crystal	symmetry	method	result	measured
rutile molybdenum dioxide	No. 136	r2SCAN+D3(BJ)	ρ_calc 6.221 g/cm^3; ⟨dNN⟩ 1.995 Å; length of lattice vector a 4.627 Å; c-axis length 3.191 Å; minimum Mo–neighbor distance d_min 1.995 Å	a = 4.847, c = 2.814 Å (diffraction); MoO2 (P21/c): density 6.47 g/cm³ (given as specific gravity)
triclinic Mg3ZnSi4As8	No. 1	DFT-PBEsol	ρ_calc 3.841 g/cm^3; ⟨dNN⟩ 2.403 Å; length of lattice vector a 6.567 Å; lattice constant b 6.828 Å; c-axis length 8.196 Å; avg. NN distance at the As site (2 neighbors) 2.364 Å	-